DFT results

SiTe2 (#72), ε_biax = +1.5% in the (001) plane by vdW-DF3-opt1 => E_strain 1.217 meV/atom, mean in-plane normal stress in the tension-positive convention 0.381 GPa
L11 PtCu (R-3m), +4.5% biaxial strain in the (11-20) plane, other dimensions held by PET-OMAD-S (machine-learned potential) => E_strain 68.70 meV/atom, mean in-plane normal stress in the tension-positive convention 16.52 GPa
SnHfSi2O8 (P2/m) by r2SCAN => average electron effective mass 0.59 m₀
RbAgI2O6 (Pm) by PBEsol => average volume per atom 17.8 Å³ per atom
CoPt3Si8 (#221) by PBEsol => DOS within ~0.4 eV of E_F 0.192 states/eV per atom, max. Γ phonon freq. (computed cell) 429.5 1/cm, enthalpy of mixing ΔH_mix from the Fm-3m end members CoSi2 and PtSi2 -10.50 meV/atom
Nb2W2RuC5 (#156) by OFR2 => average volume per atom 10.7 Å³ per atom
TaNbAs2P2 (#8) by PBEsol => average volume per atom 16.6 Å³ per atom
Zr2CTe (#194) by HSE06 (remark: without LO-TO splitting) => top zone-centre optical mode 526 1/cm
FeGaSn (#216) by HSE06 (remark: not the ground state; doubtful) => theoretical band gap 0.00 eV
Mg2Zn4S3Te3 (P3m1) by PBEsol+D3 => average electron effective mass 0.14 m₀
Al2B3As3Sb2 (Imm2), at 4 GPa by optB88-vdW => DOS within ~0.2 eV of E_F 0.092 states/eV per atom
Sr3ZnCuO5 (#44) by PBEsol+DMFT (remark: doubtful: the k-mesh, or the interpolation on it, may be too coarse) => maximum PM-phase persistent d-shell moment 0.041 Bohr magnetons, quasiparticle mass renormalization 1.154
NbV5 (P-3m1) by HSE06 => E_f 0.04 eV per atom
δ′-Ti2N, ε_biax = -1% in the (100) plane by PBEsol (remark: without LO-TO splitting) => top zone-centre optical mode 667 1/cm
Ga3SiCN3 (Pm) by PBEsol => static relative permittivity 10.6
Cd2SO (#115) by HSE06 (remark: doubtful: it includes the strain energy of another functional's geometry) => enthalpy of mixing ΔH_mix from the F-43m end members CdS and CdO 63.47 meV/atom
Ta2NbAu6Ga3 (#65) by PBEsol => DOS within ~0.4 eV of E_F 0.494 states/eV per atom, max. Γ phonon freq. (computed cell) 197.2 1/cm
Mg2Si2PSbAs2 (C2), +3% biaxial strain in the (001) plane by r2SCAN => lattice parameter a 12.56 Å, unit cell dimension b 6.155 Å, unit-cell parameter c 5.888 Å, ρ_calc 3.364 g/cc, average nearest-neighbor distance ⟨d_NN⟩ 2.425 Å, d_min(P–first shell) 2.296 Å
NiIn2SnBi (#156) by r2SCAN => ρ_calc 8.256 g/cc, average nearest-neighbor distance ⟨d_NN⟩ 2.720 Å, lattice parameter a 4.273 Å, unit-cell parameter c 7.834 Å, average of the 7 shortest interatomic distances from the Ni site 2.683 Å
Mg2AlNbO6 (Fm-3m) by mBJ (remark: doubtful) => directionally averaged hole effective mass (harmonic mean) 1.528 m₀
Fr2Na3Br2Cl3 (#8) by PET-MAD-S 1.6 (machine-learned potential) => incompressibility 17 GPa
CuCd2GaS4 (#82) by r2SCAN => directionally averaged hole effective mass (harmonic mean) 0.450 m₀
Zr2As (#139) by PET-OMAD-S (machine-learned potential) (remark: without LO-TO splitting) => top zone-centre optical mode 279 1/cm
SiS2 (#14) by SevenNet-l3i5+D3(BJ) (machine-learned potential) => E_f -0.75 eV per atom; vs expt.: SiS2 (Ibam): formation enthalpy -250 kJ/mol (298 K, thermochemical tables)
Li2BaTiO4 (#121), under uniaxial strain of +1.5% in the [001] direction by GLLB-SC => theoretical band gap 7.16 eV
ScYPt2 (#123) by PET-MAD-S 1.6 (machine-learned potential) => incompressibility 106 GPa
rhombohedral BaTiO3, +1.6% (11-20) biaxial strain, out-of-plane dimension fixed by PBEsol => lowest zone-centre optic mode frequency (negative when imaginary) 147.4 1/cm, direction-averaged optical dielectric constant 5.700, orientationally averaged refractive index in the long-wavelength limit 2.387; vs expt.: unstrained BaTiO3 (P4mm): electronic permittivity 5.8 (square of refractive index), refractive index 2.365 (at 546 nm)
LaRu2Ge2 (I4/mmm) by LDA => average volume per atom 18.1 Å³ per atom
Rb2BiSbO4 (C2), +3% uniaxial strain along [100], other dimensions held by r2SCAN => average nearest-neighbor distance ⟨d_NN⟩ 2.229 Å, d_min(Bi–first shell) 2.088 Å, longest Bi–X distance (X = first-shell neighbor) 2.320 Å
Sc2Co2MnFeGe4 (C222) by HSE06 (remark: not the ground state) => average volume per atom 16.0 Å³ per atom
Tl2HSI (#99) by LDA (remark: doubtful) => direction-averaged optical dielectric constant 8.132, orientationally averaged refractive index in the long-wavelength limit 2.852
ordered In1.5Al0.5S3 (#8), external pressure of 4 GPa by DD-RSH-CAM => theoretical smallest direct gap 2.088 eV